Simulation summary

| compound | space group | case | method | remark | result | measured |
|---|---|---|---|---|---|---|
| NiO₄Sr₃ | R-3c | - | RS-DDH | - | net spin moment 0.25 Bohr magnetons per atom | - |
| ordered Hf₁.₅Ti₀.₅Rh | P4/mmm | - | PET-MAD-S 1.6 (machine-learned potential) | - | bulk modulus K 127 GPa | - |
| SnZnS2 | C2 | - | PBEsol | - | average distance from the Zn site to its 4 nearest neighbors 2.355 angstrom | - |
| CuGaI₄ | I-4 | under 1 GPa pressure | HSE06 | - | theoretical direct gap E_g,dir 3.061 eV | - |
| ferroelectric LiNbO₃ | - | -0.5% isotropic strain within the (0001) plane | r2SCAN | - | volume per atom 10.5 Å3/atom | unstrained LiNbO3 (R3c): volume = 10.62 Å³/atom (diffraction) |
| TiNbGeC | P-3m1 | - | HSE06 | - | formation energy per atom -0.79 eV/atom | - |
| C₃SiTi₄ | Pmm2 | - | PBEsol+DMFT | - | largest lasting magnetic moment of any d shell in the paramagnetic regime 0.103 μ_B; largest instantaneous d-shell magnetic moment 1.541 μ_B; quasiparticle mass renormalization 1.116 | - |
| Pt₂W | I4/mmm | - | HSE06 | - | lowest zone-center optical phonon frequency (negative if imaginary) 46.93 cm-1 | - |
| Te₂V₃ | I4/mmm | - | rVV10 | - | volume per atom 20.0 Å3/atom | - |
| Ba₂BiF₂SbZn₂ | P4mm | - | HSE06 | without LO-TO splitting | highest Γ-point phonon frequency 232 cm-1 | - |
| CHf₃N₃Nb | I4mm | - | PET-OMat-S (machine-learned potential) | - | formation energy per atom -1.46 eV/atom | - |
| AsP₂RbZn₄ | P4/mmm | - | MS1 | - | formation energy per atom -0.27 eV/atom | - |
| ordered Mg₀.₅Cd₀.₅SiP₂ | I-4 | - | HISS | - | Debye temperature derived from elastic moduli 452.7 K | - |
| N₂SSbZr₄ | P-6m2 | - | PBEsol | doubtful | c-axis resistivity due to electron-phonon scattering at 300 K 39.75 micro-ohm cm | - |
| BiCu₂Hg | Pmmn | - | PBEsol | - | N(E) within ~0.2 eV of E_F 0.342 states/eV per atom | - |
| ordered ScAl₀.₇₅Ga₀.₂₅O₃ | P-1 | - | r2SCAN | without LO-TO splitting | highest Γ-point phonon frequency 721 cm-1 | - |
| CuNi | Pm-3m | - | PBEsol | - | net spin moment 0.07 Bohr magnetons per atom | - |
| Ag₃Pt | Pm-3m | +3% strain along [111], no Poisson relaxation | MS-PBEl | - | N(E) within ~0.2 eV of E_F 0.318 states/eV per atom; Fermi velocity averaged over the Fermi surface 8.683 10⁵ m/s; energy relative to the unstrained structure 8.772 meV atom⁻¹; σ (uniaxial, tension positive) 5.727 GPa | - |
| SSe₃Te₃Y₄ | C2 | - | PBEsol | doubtful: the cell and its end members may not have kept one structure | mixing energy relative to Y₄Te₃S₄ and Y₄Te₃Se₄ in the C2/m structure 6.880 meV atom⁻¹ | - |
| Hg₃SeTe₂ | I-4m2 | -1.5% [100] uniaxial strain | Stillinger-Weber (force field) | - | energy relative to the unstrained structure 0.973 meV atom⁻¹; σ (uniaxial, tension positive) -0.648 GPa | - |
| Mn3CoNi2 | P4/mmm | - | HSE06 | - | N(E) within ~0.4 eV of E_F 0.308 states/eV per atom; spin polarisation near the Fermi level -29.14 %; maximum local spin moment 3.922 μ_B | - |
| Hg₂I₂Sb | P-1 | - | r2SCAN+D3(BJ) | - | volume per atom 36.1 Å3/atom | - |
| Sn₂Te₆Zr | R-3 | - | rVV10 | doubtful: it relaxed to a cell whose proportions differ from the given one's by over 8% | N(E) within ~0.2 eV of E_F 0.823 states/eV per atom | - |
| As₄OS₃ | P1 | -3% isotropic strain within the (001) plane | r2SCAN+D3(BJ) | - | volume per atom 21.5 Å3/atom | - |